Computed values

According to DFT (PBE), tetragonal TlSe has a calculated Eg (direct) of 0.721 eV. When TlSe (I4/mcm) is measured, the smallest direct gap is 1.05 eV (along c, polarised optical measurement).
At the HSE06@PBE level, Ga2AlN3 (#156) shows a calculated largest gap near EF of 3.439 eV and a calculated HOMO-LUMO gap of 3.439 eV. Measurements on Ga2AlN3 (alloy, P63mc) find a band gap of 4.09 eV (film, photoluminescence peak).
According to MACE-MPA-0 (machine-learned potential), the (11-20) surface of InGa2SbAs2 (#156) (10.7 Å film) has a γ_surf of 0.45 J/m².
At the DFT (PBE) level, the neutral hydrogen vacancy (VH) in CsCaH3 (#166) (under -1% of biaxial strain in the (111) plane (on the ordered crystal's own axes), 45-atom cell, from the pure elements) (remark: doubtful: it includes the strain energy of another functional's geometry) shows an energy of formation of 1.25 eV.
At the DFT (PBEsol) level, Ti3N2 (#167) shows a volume per atom of 11.0 A^3/atom.
At the r2SCAN meta-GGA level, the neutral gold vacancy (VAu) (site 3 of 3) in Y3Au4 (#148) (28-atom cell) shows a DOS near EF (about ±0.4 eV) of 0.616 states/eV per atom.
At the DFT (PBE) level, Ga5AlP3As3 (Pm) (remark: doubtful) shows an effective mass of electrons of 0.32 m_e.
According to DFT (PBE), the (010) surface of MgMnS2 (Cm) (5.5 Å film) (remark: not the ground state) has a largest atomic spin magnetic moment of 4.231 Bohr magnetons.